Calculated properties

According to DFT (r2SCAN), the (100) surface plane of GaMo₄Se₄Te₄ (F4̄3m) has an ionization potential of 5.07 eV. According to DFT (r2SCAN), Zn2SnSiN4 (Pmn21) has a lattice contribution to the thermal conductivity at 300 K, maximized over direction (Boltzmann equation, r2SCAN functional) of 41.16 W/mK. According to strained cells' stresses (r2SCAN+rVV10), CuBe2GaTe4 (I-42m) has a P-wave modulus M as provided to AMSET of 105 GPa. According to DFT (r2SCAN), AgAuCd2 (Fm-3m) has an average volume per atom of 18.7 Å³/atom. Experiment gives it a volume of 18.35 Å³/atom (diffraction). At the DFT (r2SCAN) level, Cu₂MgS₃SiTe (Cm) shows an enthalpy of formation of -0.68 eV/atom. At the DFT (r2SCAN) level, KNd2NbO6 (P21/c) shows an enthalpy of formation of -3.15 eV/atom. At the r2SCAN+rVV10 level, CoPSe (Pbca) shows a density ρ of 6.41 g/cm^3, a decomposition energy (negative if stable) of -54 meV per atom and a cohesion energy of 4.25 eV/atom. When it is measured, the density is 6.39 g/cm³ (pararammelsbergite type, 298 K, X-ray density). At the r2SCAN+rVV10 level, the (201̄) surface plane of AsSeTe (C2/m) shows a surface energy of 0.18 J/m^2. According to Boltzmann equation in r2SCAN, Sc3InSe6 (R3) has a fractional contribution of intermode tunnelling to κ_ph at T = 300 K from the phonon Boltzmann equation in r2SCAN of 12.00 %, a max-to-min anisotropy ratio of the phonon thermal conductivity at 300 K from r²SCAN BTE calculations of 1.30, a lattice contribution to the thermal conductivity along the least conducting axis at 300 K, calculated by solving the BTE with the r²SCAN functional of 1.69 W/mK, a ⟨Γ/ω⟩ (phonon BTE, r2SCAN, 300 K) of 2.40 % and a r²SCAN-calculated mean κ_ph at 300 K of 1.86 W/mK. According to hybrid DFT (HSE06), ordered Mg₀.₂₅Hg₀.₂₅Cd₀.₅Se (I4̄2m) has a calculated lowest direct bandgap of 1.61 eV. According to DFT (r2SCAN), GaInO₆Te (P321) has an electronic contribution to the dielectric constant of 3.99, a lowest zone-centre optical mode frequency of 110 cm^-1 and an ω_max(Γ) with LO–TO splitting of 776 cm^-1. According to r2SCAN+DMFT at 600 K with no U on the anions, paramagnetic, from the conductivity under 0.5 eV, IrO₄Ti (Cmmm) has a ħω_p (DMFT, σ(ω) integrated from 0 to 0.5 eV) of 2.75 eV. At the hybrid DFT (HSE06) level, CsNa2P (Pmmn) shows a net spin moment of 0.00 μB per atom. At the r2SCAN+rVV10 level, the (010) surface plane of F₆NO₂Pt (Cmmm) shows a surface energy of 0.19 J/m^2. At the DFT (r2SCAN) level, the (102) surface plane of LaOSn (P4/nmm) shows a surface energy of 0.73 J/m^2. At the Boltzmann equation in r2SCAN level, GaNaP (C2/m) shows a fractional contribution of intermode tunnelling to κ_ph at T = 300 K from the phonon Boltzmann equation in r2SCAN of 2.84 %, a max-to-min anisotropy ratio of the phonon thermal conductivity at 300 K from r²SCAN BTE calculations of 2.55, a lattice contribution to the thermal conductivity along the least conducting axis at 300 K, calculated by solving the BTE with the r²SCAN functional of 2.84 W/mK, a ⟨Γ/ω⟩ (phonon BTE, r2SCAN, 300 K) of 2.48 % and a r²SCAN-calculated mean κ_ph at 300 K of 5.5 W/mK. At the r2SCAN+rVV10 level, CaGe₂Zn₂ (I4/mmm) shows an average volume per atom of 18.9 Å³/atom. As measured, it has a volume of 19.23 Å³/atom (diffraction). At the r2SCAN+rVV10 level, ordered AlSb₀.₅P₀.₅ (I4̄2d) shows a κ_lat along the a axis at 300 K from the phonon Boltzmann equation in r2SCAN of 32.77 W/mK, a phonon thermal conductivity along b at 300 K from r²SCAN Boltzmann transport calculations of 32.77 W/mK, a r2SCAN BTE lattice thermal conductivity along c at 300 K of 30.23 W/mK, a Λ_50 at 300 K (phonon BTE, r2SCAN) of 543.0 nm, a mean κ_lat at 300 K with no phonon–isotope scattering (r2SCAN phonon BTE) of 32.31 W/mK and a Γ_4ph/Γ_total of heat-carrying phonons at 300 K (r2SCAN, BTE) of 7.3 %. At the Meep, on r2SCAN level, Mn4Al11 (P-1) shows a WGP extinction ratio at 365 nm of 43.4 dB and a wire grid polarizer transmission (365 nm) of 62 %. According to DFT (r2SCAN), Ru₂ScTi (Fm3̄m) has a lowest principal resistivity ρ_min at 300 K (phonon scattering only) of 5.85 μΩ cm. According to r2SCAN+U, Li5Cu2Fe5O12 (C2) has a density ρ of 4.74 g/cm^3 and a decomposition energy (negative if stable) of 36 meV per atom. According to r2SCAN+rVV10, CuLuO₈W₂ (P2/c) has an enthalpy of formation of -2.49 eV/atom. According to r2SCAN+rVV10, from the optical spectrum, Sb₃Sc₄Te (P6₃/mmc) has a free-carrier plasma energy of 2.80 eV. At the DFT (r2SCAN) level, VCrC (P21212) (remark: the magnetic order is undecided) shows a highest magnetic moment on any atom of 0.71 μ_B, a saturation magnetic polarisation J_s of 0.00 T, a magnitude of the spin polarisation of the Fermi-level density of states of 0.00 % and an energy by which FM order is favored over the best competing order of -3 meV per magnetic atom.